First-principles data

GFN1-xTB (tight binding) run on AlB3N2As2 (space group P3m1) finished: average DOS within approximately ±0.2 eV of the Fermi level = 0.208 states/eV per atom
r2SCAN run on Mn2NiPd (space group P4/mmm, tetragonal) finished: heat of formation = -0.34 eV per atom
r2SCAN run on GaAlN2 (space group R3m) finished: heat of formation = -1.16 eV per atom
PBE run on Zr3Si3N8 (space group R3), -4.5% biaxial strain in the (0001) plane, other dimensions held finished: electron effective mass = 1.18 m0
PBEsol+D3(BJ) run on Cs2Pb2Br3Cl3 (space group R-3m, rhombohedral) finished: volume = 36.4 A^3/atom
PBEsol run on ZnLaScO4 (space group I4mm, tetragonal) finished: heat of formation = -2.64 eV per atom
MACE-MPA-0 (machine-learned potential) run on HfNbC2 (space group P-6m2, hexagonal) (remark: without LO-TO splitting) finished: highest optical phonon frequency at Γ = 469 cm^-1
PBE run on Ba2RuSnO6 (space group P4/mmm, tetragonal) finished: lattice constant a = 5.840 angstrom, c = 4.091 angstrom, mass density = 7.026 g/cm^3, mean distance to the closest neighbouring atom = 2.212 angstrom, shortest bond length from O to its first coordination sphere = 2.035 angstrom, distance from O to its farthest first-shell neighbor = 2.095 angstrom
PBE run on HfSnO4 (space group P-4m2, tetragonal), pressure: 10 GPa finished: calculated E_gap = 2.17 eV
PBEsol run on C15 SrPd2, in the SrRh2 lattice finished: average DOS within approximately ±0.2 eV of the Fermi level = 0.482 states/eV per atom
PBE run on SnGeTe4, sheet finished: work function φ = 5.07 eV
PBE+D2 run on Zn6S3SeTe2 (space group Pmm2, orthorhombic) finished: calculated E_gap = 1.19 eV
PBE run on MnV2O6 (space group C2/m), at 16 GPa finished: mass density = 4.649 g/cm^3, mean distance to the closest neighbouring atom = 1.756 angstrom, shortest bond length from V to its first coordination sphere = 1.708 angstrom, distance from V to its farthest first-shell neighbor = 2.084 angstrom, ΔV/V = -26.51 %
r2SCAN run on wurtzite InAs (space group P63mc), at 1 GPa finished: volume = 28.0 A^3/atom [experimental value: InAs (F-43m) at ambient pressure: volume 27.79 Å³/atom (diffraction)]
PBEsol run on Ca3Ag3As2P (space group P3, trigonal) finished: mass density = 5.721 g/cm^3, mean distance to the closest neighbouring atom = 2.765 angstrom, lattice constant a = 7.047 angstrom, c = 8.432 angstrom
r²SCANh+D4 run on Cu2InGaO4 (space group C2/m, monoclinic), +1% uniaxial strain parallel to [001] finished: calculated smallest valence-to-conduction band gap at the same k-point = 1.848 eV
PET-MAD-S 1.6 (machine-learned potential) run on Sn2Ge2Se5S3, sheet, +2.4% biaxial strain in its plane finished: strain-induced change in total energy = 12.85 meV atom⁻¹, mean in-plane 2D stress (positive = tensile) = 2.109 N/m
r2SCAN run on 8H-ZnS (space group P63mc) finished: volume = 19.6 A^3/atom [experimental value: volume 19.71 Å³/atom (8-layer polytype, diffraction)]
PBEsol run on Ir3Co2Al5 (space group C2/m) finished: magnetic moment = 0.00 μB/atom
PBEsol run on HfCoGa (space group P-62m, hexagonal) finished: volume = 14.7 A^3/atom
r2SCAN run on SrMg2N2 (space group P-3m1), -3.6% biaxial strain in the (0001) plane, other dimensions held finished: calculated smallest valence-to-conduction band gap at the same k-point = 2.571 eV
vdW-DF-C09 run on Au3Cd (space group Pm-3m, cubic), pressure: 3 GPa finished: volume = 17.5 A^3/atom [experimental value: Au3Cd (P4/mmm) at ambient pressure: volume 17.46 Å³/atom (diffraction)]
PBE run on Rb4CuPBr3 (space group P-6m2, hexagonal), pressure: 2 GPa finished: average DOS within approximately ±0.2 eV of the Fermi level = 0.224 states/eV per atom, largest atomic spin magnetic moment = 0.021 μ_B
revPBE run on SrYPt4C4 (space group F222, orthorhombic) finished: average DOS within approximately ±0.2 eV of the Fermi level = 0.481 states/eV per atom
PBEsol run on RbCdSb (space group P4/nmm, tetragonal) finished: volume = 33.0 A^3/atom
PBE+D3(BJ) run on 1T-iridium ditelluride finished: density of states at the Fermi level = 0.579 states/eV per atom, ⟨v_F⟩ = 6.028 10⁵ m/s
CHGNet 0.3.0 (machine-learned potential) run on beta-K2Hg3Ge2S8, -3% uniaxial strain parallel to [100] finished: volume = 27.9 A^3/atom [experimental value: unstrained K2Hg3Ge2S8 (C2): volume 25.76 Å³/atom (293 K, diffraction)]
PBE run on thortveitite-type yttrium disilicate, +1.5% uniaxial strain parallel to [010] finished: lattice constant a = 6.901 angstrom, b-axis length = 9.201 angstrom, c = 4.751 angstrom, mass density = 3.899 g/cm^3, mean distance to the closest neighbouring atom = 1.758 angstrom, shortest bond length from Y to its first coordination sphere = 2.266 angstrom [experimental value: Y2Si2O7 (C2/m): a = 6.873, b = 8.97, c = 4.718 Å (298 K, on the paper's own axes); unstrained Y2Si2O7 (β, C2/m): density 4.02 g/cm³ (theoretical (X-ray) density)]
r2SCAN run on aluminum nitride (space group F-43m, cubic) finished: calculated E_gap = 3.97 eV [experimental value: band gap 5.4 eV (zincblende, indirect)]
PET-MAD-S 1.6+D3(BJ) (machine-learned potential) run on MgCd4ZnTe6 (space group Cm) finished: lowest optical-branch frequency at the BZ center (negative for an imaginary mode) = 28.24 cm^-1
PBE+D3(BJ) run on AlBN2 (space group P-6m2, hexagonal), pressure: 3 GPa finished: lattice constant a = 2.857 angstrom, c = 6.304 angstrom, mass density = 2.451 g/cm^3, mean distance to the closest neighbouring atom = 1.650 angstrom, shortest bond length from Al to its first coordination sphere = 1.650 angstrom, distance from Al to its farthest first-shell neighbor = 1.650 angstrom
MACE-MPA-0 (machine-learned potential) run on AsSbSeTe2 (space group Imm2, orthorhombic) (remark: without LO-TO splitting) finished: highest optical phonon frequency at Γ = 152 cm^-1